First-principles data

formula & symmetry & method & remark & result & lab value \\
\hline
TaNb3 & Pm-3n & r2SCAN & - & modulus of rigidity 32 GPa; E-modulus 90 GPa & - \\
ScSiTe3 & R-3 & HSE06 & - & calculated band gap 1.32 eV & - \\
trigonal MgO2V & P-3m1 & r²SCAN+rVV10 & - & maximum local moment m_max 2.09 μ_B; net magnetization 0.00 T; energy gain of the FM state over the most stable alternative spin configuration -405 meV per magnetic atom & - \\
tetragonal Br5Cs2Pd & P4/mmm & r²SCAN+rVV10 & - & formation enthalpy -1.28 eV atom⁻¹ & - \\
cubic Ni2Yb & Fd-3m & PBEsol & - & non-f band gap (PBEsol, valence from the Hubbard-I limit) 0.0 eV & - \\
trigonal HfO6TaY & P312 & PBE & - & volume 13.4 A^3/atom & - \\
tetragonal CsI5Sn2 & I4/mcm & r²SCAN+rVV10 & - & energy required to liberate iodine as a solid 0.76 eV per I atom; weight loss as iodine in the first decomposition step 25.3 % & - \\
Ni5O8 & C2/m & r2SCAN & - & maximum local moment m_max 1.50 μ_B; net magnetization 0.00 T; energy gain of the FM state over the most stable alternative spin configuration -28 meV per magnetic atom & - \\
tetragonal Cs2F5Mn & P4/mmm & r2SCAN & - & modulus of rigidity 13 GPa; E-modulus 33 GPa & - \\
orthorhombic F8HfV & Cmmm & HSE06 & - & calculated band gap 4.12 eV & - \\
triclinic AgBeP5Si3 & P1 & HSEsol & - & calculated band gap 1.66 eV & - \\
VNi5Be2 & P4/mmm & r2SCAN & - & net magnetization 0.13 μ_B/atom & - \\
monoclinic Ba3Bi2O9Te & C2 & r2SCAN & - & volume 16.6 A^3/atom & Ba3Bi2O9Te (P-3c1): volume = 16.41 Å³/atom (diffraction) \\
Mg2Ni3F12 & R-3 & r²SCAN+U & the magnetic order is undecided & maximum local moment m_max 1.75 μ_B; net magnetization 0.25 T; energy gain of the FM state over the most stable alternative spin configuration 0.0 meV per magnetic atom & - \\
CaGeO3 perovskite & Pnma & PBE & - & volume 10.8 A^3/atom & volume = 10.32 Å³/atom (diffraction) \\
cubic potassium hexafluorochromate(IV) & Fm-3m & r²SCAN+U fit to orders, mean field & - & TC^MFA (total-energy mapping) 1 K & - \\